First-principles data

According to HSE06+D3(BJ), a neutral S monovacancy (v_S) (site 3 of 6) in trigonal MoVS3Se [P3m1] (calculated in a cell of 36 atoms) (remark: doubtful: the run may have ended in a false, metastable or unconverged electronic or spin state) has a density of states within about 0.4 eV of the Fermi energy of 0.063 states/eV per atom, a spin polarisation near the Fermi level of -22.64 %, a total spin moment per cell of 4.287 μ_B and a largest local magnetic moment (spin contribution) of 1.148 μ_B.

At the vdW-DF-C09 level, the (010) facet of orthorhombic Zr2TiN (zirconium titanium nitride) [Immm] (8.1-Å-thick slab) shows a density of states within about 0.2 eV of the Fermi energy of 0.908 states/eV per atom.

According to PBEsol, a neutral Rb monovacancy (VRb) in orthorhombic RbHS [Cmcm] (calculated in a cell of 24 atoms) (remark: doubtful: the moment doesn't fit the electron count, so bands are partly filled on this k-mesh) has a total spin moment per cell of 0.779 μ_B and a largest local magnetic moment (spin contribution) of 0.017 μ_B.

At the SG4 level, neutral antisite Ba on the Sr sublattice (BaSr) in cubic Ba2SrCa intermetallic [F-43m] (32-atom cell, μi = μi(pure element)) shows an energy of formation of 0.04 eV.

According to HSEsol, a film, in (10-10) orientation, of Li3LaAs2 (lithium lanthanum arsenide) (thickness ≈ 11 Å, Ag substituted for the outermost Li) has an E_vac − E_VBM of 5.10 eV.

At the r2SCAN+D3(BJ) level, a neutral H interstitial in KTaO3 [Cmmm] (30-atom cell, from the pure elements) shows an energy of formation of 1.22 eV.

According to r²SCAN, an In atom occupying a Ga lattice site (InGa) (site 2 of 6) in trigonal Ga6P5Sb [P3m1] (on 1 of 24 sublattice sites) has a cell length a of 3.935 Å, a c of 19.51 Å, an average distance from the dopant site to its 4 nearest neighbors of 2.580 Å and an atomic volume change ΔΩ/Ω0 of 1.023 %.

At the PBEsol+DMFT level, monoclinic RuCo2Ni2Al5 intermetallic [Cm] shows a largest local d moment surviving at long times in the paramagnet of 0.474 μ_B, a largest instantaneous d-shell moment m_inst of 1.368 μ_B and a mass enhancement factor of 1.533.

At the SCAN+rVV10 level, NbVAl6 [P4/mmm] shows a density of states within about 0.4 eV of the Fermi energy of 0.199 states/eV per atom.

According to PBEsol, hexagonal FeCN2 [P63/mmc] (remark: not the ground state) has a volume per atom of 9.7 Å³/atom. Measurements on it find a volume of 10.87 Å³/atom (293 K, diffraction).

At the AM05 level, monoclinic MgCdHf2Pt3 intermetallic [Pm] (remark: doubtful: it includes the strain energy of another functional's geometry) shows a heat of formation of -0.75 eV per atom.

According to HISS, the (100) facet of monoclinic Ga3Al2Sb5 (gallium aluminum antimonide) [C2] (9.7-Å-thick slab) has an E_vac − E_VBM of 5.31 eV.